Simulation summary

RaCd2As2 (I4/mmm) / r2SCAN+rVV10 / net moment: 0.0 μB/atom
cubic NaBaBi (F-43m, cubic) / r2SCAN meta-GGA / volume: 43 Å³/atom; vs observed: NaBaBi (P-62m): volume = 36.16 Å³/atom (diffraction)
ThFeAsN (P4/nmm) / r2SCAN meta-GGA / density: 8.63 g/cm³ / energy above competing phases: -95 meV/atom / cohesive energy: 5.82 eV/atom
orthorhombic LiCo2BS4 (Pmn21, orthorhombic) / r2SCAN meta-GGA / net moment: 0.0 μB/atom
tetragonal TlBI4 (I41/amd, tetragonal) / r2SCAN meta-GGA / density: 4.72 g/cm³ / energy above competing phases: 49 meV/atom / cohesive energy: 2.49 eV/atom
orthorhombic EuRh2Sb (Cmcm, orthorhombic) / r2SCAN+U, with Eu²⁺ and U = 5 eV / position of the lowest empty 4f level by r2SCAN+U: 9.0 eV / position of the highest filled 4f level by r2SCAN+U: -0.9 eV
orthorhombic SrPdS2 (Cmcm, orthorhombic) / r2SCAN+rVV10 / net moment: 0.0 μB/atom
K2LiFeCl6 (Fm-3m) / r2SCAN+U / volume: 24 Å³/atom
TaNb2MoS8 (Cm) / r2SCAN+rVV10 / largest atomic moment: 0.23 μB / magnetisation: 0.05 T / size of the spin polarisation at Fermi level: 24 % / lead of parallel spins over the best other order: 0.0 meV per magnetic atom
cubic Ra2NiTeO6 (Fm-3m, cubic) / r2SCAN meta-GGA / density: 8.71 g/cm³ / cohesive energy: 4.68 eV/atom
orthorhombic WICl2 (Ama2, orthorhombic) / r2SCAN+U / theoretical band gap: 3.0 eV
Ruddlesden–Popper Sr2FeO3F, transition: Néel / r2SCAN+U fit to orders, Monte Carlo / Néel temperature by the fit to orders: 334 K; vs observed: Sr2FeO3F (K2NiF4 type): Néel temperature = 358 K
Mg3As2Cl12 (P3) / r2SCAN+rVV10 / energy of formation: -1.6 eV/atom
orthorhombic TiFeBC (Cmcm, orthorhombic) / r2SCAN meta-GGA / density: 5.67 g/cm³ / energy above competing phases: 86 meV/atom / cohesive energy: 6.37 eV/atom / states at Fermi level: 0.29 per eV per atom
InSnTe (R-3m) / r2SCAN+rVV10 / density: 5.63 g/cm³ / energy above competing phases: 15 meV/atom / cohesive energy: 3.12 eV/atom
tetragonal LaScSi (I4/mmm, tetragonal) / r2SCAN meta-GGA / bulk modulus: 65 GPa